Computed values

## Al3P2As (P3m1), -0.8% biaxial strain in the (0001) plane
GFN1-xTB (tight binding) results
energy relative to the unstrained cell: 1.298 meV/atom
mean in-plane stress, positive in tension: -1.233 GPa

## CsCl-type AgLi
PBE results
volume: 16 Å³/atom
experiment: volume = 15.90 Å³/atom (diffraction)

## potassium tantalum niobium oxide (K₂TaNbO₆) (No. 225)
PBEsol results
volume: 13 Å³/atom

## In₆TeSSe₄, 2D sheet, +3.2% uniaxial strain in its plane, at right angles to a shortest lattice vector
r2SCAN results
energy relative to the unstrained cell: 5.647 meV/atom
uniaxial stress, positive in tension: 1.599 N/m

## Fe-Co-Ni compound Fe₃Co₂Ni (No. 123), -3.6% biaxial strain in the (001) plane
PBEsol results
volume: 11 Å³/atom

## lithium iron manganese oxide (Li₂FeMn₃O₈) (No. 160)
PBEsol results
density: 4.549 g/cm³
mean distance to the nearest neighbour: 1.884 Å
lattice constant a: 5.680 Å
lattice constant c: 14.21 Å
mean distance from the Fe site to its 4 nearest neighbours: 1.892 Å

## niobium phosphide (NbP) (No. 194), started as wurtzite
r2SCAN results
remark: doubtful
density of states within about 0.2 eV of the Fermi level: 0.505 states/eV per atom
mean Fermi velocity: 4.420 10⁵ m/s

## ordered Cd₀.₅Zn₀.₅Se (No. 115)
PBEsol results
density: 5.534 g/cm³
mean distance to the nearest neighbour: 2.501 Å
lattice constant a: 4.125 Å
lattice constant c: 5.919 Å
shortest distance from Cd to another atom: 2.622 Å